Compound & Symmetry & System & Theory & Remark & Result & measured \\
\hline
orthorhombic barium lead ruthenium oxide (BaPbRu$_2$O$_6$) & #44 & - & TPSS & - & density of states within about 0.2 eV of the Fermi level 0.302 states/eV per atom; spin polarisation near the Fermi level -66.83 %; largest spin moment on one atom 1.352 μB & - \\
rhombohedral lanthanum iron oxide (LaFeO$_3$) & #167 & - & r2SCAN+rVV10 & - & density of states within about 0.2 eV of the Fermi level 0.330 states/eV per atom; spin polarisation near the Fermi level -41.57 %; largest spin moment on one atom 3.548 μB & LaFeO3 (Pnma): ordered moment = 4.6 μB (for Fe) \\
cubic intermetallic AgAl$_3$ & #221 & - & DFT (PBEsol) & - & density of states within about 0.2 eV of the Fermi level 0.344 states/eV per atom; mean Fermi velocity 12.88 10⁵ m/s; shear modulus (Hill average) 22.82 GPa; Young's modulus (Hill average) 63.21 GPa; elastic constant C11 152.2 GPa; elastic constant C12 61.54 GPa & - \\
tetragonal sodium samarium sulfide (NaSmS$_2$) & #123 & (001) biaxial strain, ε$_∥$ = -2.4%, ε$_⊥$ = 0 & DFT (PBE) & - & density of states within about 0.2 eV of the Fermi level 1.615 states/eV per atom; mean Fermi velocity 0.818 10⁵ m/s; spin polarisation near the Fermi level 99.46 %; largest spin moment on one atom 5.152 μB; energy relative to the unstrained cell 12.68 meV/atom; mean in-plane stress, positive in tension -3.667 GPa & - \\
hexagonal Mg$_2$SbTe$_2$ & #194 & - & r2SCAN+D3(BJ) & doubtful & density of states within about 0.2 eV of the Fermi level 0.818 states/eV per atom & - \\
Ga2Ru & P4/mmm & - & DFT (PBEsol) & - & density of states within about 0.2 eV of the Fermi level 0.357 states/eV per atom; mean Fermi velocity 8.603 10⁵ m/s & - \\
tetragonal intermetallic WTi$_2$ & #139 & biaxially strained by +0.75% in the (001) plane & optB88-vdW & - & density of states within about 0.2 eV of the Fermi level 1.717 states/eV per atom; mean Fermi velocity 2.701 10⁵ m/s & - \\
orthorhombic intermetallic Zr$_3$Nb$_3$Ga$_2$ & #25 & - & DFT (PBEsol) & - & density of states within about 0.2 eV of the Fermi level 1.276 states/eV per atom & - \\
trigonal vanadium iron carbide (VFeC) & #156 & +0.8% [0001] uniaxial strain & DFT (PBEsol) & - & density of states within about 0.2 eV of the Fermi level 0.945 states/eV per atom; mean Fermi velocity 2.310 10⁵ m/s; largest spin moment on one atom 0.950 μB; energy relative to the unstrained cell 0.505 meV/atom; uniaxial stress, positive in tension 2.358 GPa & - \\
tetragonal barium aluminum tin oxide (BaAl$_2$SnO$_6$) & #123 & - & DFT (PBEsol) & - & density of states within about 0.2 eV of the Fermi level 0.189 states/eV per atom & - \\
L10 NiFe & - & +0.5% [100] uniaxial strain & DFT-LDA & - & density of states within about 0.2 eV of the Fermi level 0.734 states/eV per atom; mean Fermi velocity 4.010 10⁵ m/s; spin polarisation near the Fermi level -6.54 %; largest spin moment on one atom 2.348 μB; energy relative to the unstrained cell 0.233 meV/atom; uniaxial stress, positive in tension 1.651 GPa & unstrained NiFe (alloy, Fm-3m): ordered moment = 2.6 μB (for Fe, neutron diffuse scattering) \\
SnGe6Si & R3m & - & r2SCAN meta-GGA & - & density of states within about 0.2 eV of the Fermi level 0.011 states/eV per atom & - \\
tetragonal LuNi$_2$B$_2$C & #139 & - & DFT (PBE) & - & density of states within about 0.2 eV of the Fermi level 0.505 states/eV per atom & - \\
Cs2WCl6 & Fm-3m & on the lattice of Rb2WCl6 & DFT (PBE) & - & density of states within about 0.2 eV of the Fermi level 1.359 states/eV per atom; shear modulus (Hill average) 7.00 GPa; Young's modulus (Hill average) 18.35 GPa; elastic constant C11 22.65 GPa; elastic constant C12 12.85 GPa; elastic constant C44 8.89 GPa & - \\
trigonal lithium silver oxide (LiAg$_2$O$_6$) & #150 & - & DFT (PBEsol) & - & density of states within about 0.2 eV of the Fermi level 0.805 states/eV per atom & - \\
LiInBiCl & P-6m2 & - & DFT (PBEsol) & doubtful & density of states within about 0.2 eV of the Fermi level 0.894 states/eV per atom & - \\
orthorhombic strontium calcium ruthenium oxide (SrCaRu$_2$O$_6$) & #44 & under uniaxial strain of +1.5% in the [100] direction, other dimensions fixed & DFT (PBEsol) & - & density of states within about 0.2 eV of the Fermi level 0.526 states/eV per atom; spin polarisation near the Fermi level -25.07 %; largest spin moment on one atom 0.977 μB; energy relative to the unstrained cell 2.009 meV/atom; uniaxial stress, positive in tension 4.008 GPa & - \\
half-Heusler NiZnSb & - & - & DFT (PBE) & - & density of states within about 0.2 eV of the Fermi level 0.367 states/eV per atom; mean Fermi velocity 8.653 10⁵ m/s & - \\
ZrNb3Si4 & Pmm2 & - & MS2 & - & density of states within about 0.2 eV of the Fermi level 0.492 states/eV per atom & - \\
monoclinic O₆RuSnSr₂ & C2/m, No. 12 & +4.5% [010]/[001] shear strain & DFT-LDA & - & density of states within about 0.2 eV of the Fermi level 0.490 states/eV per atom; spin polarisation near the Fermi level -96.23 %; largest spin moment on one atom 1.312 μB & - \\
orthorhombic platinum palladium nickel silicide (PtPd$_2$Ni$_3$Si$_3$) & #38 & biaxially strained by -0.8% in the (010) plane & DFT (PBE) & - & density of states within about 0.2 eV of the Fermi level 0.249 states/eV per atom; energy relative to the unstrained cell 1.024 meV/atom; mean in-plane stress, positive in tension -1.721 GPa & - \\
L12 MnNi$_3$ & - & - & optB88-vdW & - & density of states within about 0.2 eV of the Fermi level 1.080 states/eV per atom; spin polarisation near the Fermi level 6.73 %; shear modulus (Hill average) 92.77 GPa; Young's modulus (Hill average) 240.2 GPa; elastic constant C11 262.9 GPa; elastic constant C12 161.3 GPa & - \\
tetragonal lead iron tantalum oxide (Pb$_2$FeTaO$_6$) & #123 & - & DFT (PBE) & not the ground state & density of states within about 0.2 eV of the Fermi level 0.268 states/eV per atom; spin polarisation near the Fermi level -51.85 %; largest spin moment on one atom 3.486 μB & Pb2FeTaO6 (alloy, R3m): ordered moment = 3.08 μB (for Fe, 10 K, neutron powder diffraction) \\
A15 V3Pt & Pm-3n & +3% biaxial strain in the (110) plane & revPBE & - & density of states within about 0.2 eV of the Fermi level 1.411 states/eV per atom & - \\